DFT results

When La$_7$Cu$_{16}$SnO$_{32}$ (P1, No. 1) is calculated with HSE06, the volume is 11.8 Å³ per atom.
We ran r2SCAN on a (131) slab of FeGeSi$_{30}$ (P1, No. 1) (without spin polarization) (remark: may be polar) and found that its surface energy γ is 1.55 J m-2.
When NbPS (Immm, No. 71) (compare: mixture) is calculated with LDA, the volume in the local-density approximation is 15.52 Å³ per atom and the LDA-calculated formation enthalpy ΔH$_f$ at 0 K is -0.986 eV atom⁻¹. In the lab, it shows a volume of 16.08 Å³/atom (diffraction).
When InNbO3 (P21/c) is calculated with r2SCAN+rVV10, the ρ$_{calc}$ is 5.98 g/cm³, the energy above the convex hull of competing phases is 25 meV per atom and the atomization energy per atom is 5.96 eV atom⁻¹.
We ran r2SCAN+rVV10 on a (0001) slab of Na$_2$La$_2$Hf$_5$Be$_{11}$ (R$\bar{3}$m, No. 166) (a different cut) and found that its surface energy γ is 0.24 J m-2.
When Hf$_8$Tl$_2$Al$_2$N$_5$ (P$\bar{3}$m1, No. 164) is calculated with r2SCAN, the ΔE$_f$ is -1.21 eV atom⁻¹.
When a (212) slab of Mg$_3$In$_2$Sn$_3$As$_8$ (P$\bar{4}$2m, No. 111) is calculated with r2SCAN+rVV10 (remark: perhaps lowered by a distortion), the surface energy γ is 0.76 J m-2.
We ran r2SCAN on AgB$_3$O$_5$ (Pna2$_1$, No. 33) and found that its ΔE$_f$ is -2.19 eV atom⁻¹.
We ran r2SCAN on a (10$\bar{1}$0) slab of Ru$_3$Ge (P6$_3$/mmc, No. 194) and found that its surface energy γ is 1.51 J m-2.
When the (210) surface of Hf2ZrSi2 (P4/mbm) is calculated with r2SCAN, the surface energy γ is 2.32 J m-2.
We ran r2SCAN on NbO-type WN and found that its net magnetization is 0.00 Bohr magnetons per atom.
We ran r2SCAN+rVV10 on RbSm$_2$CuS$_4$ (Cmcm, No. 63) and found that its bulk elastic modulus is 58 GPa.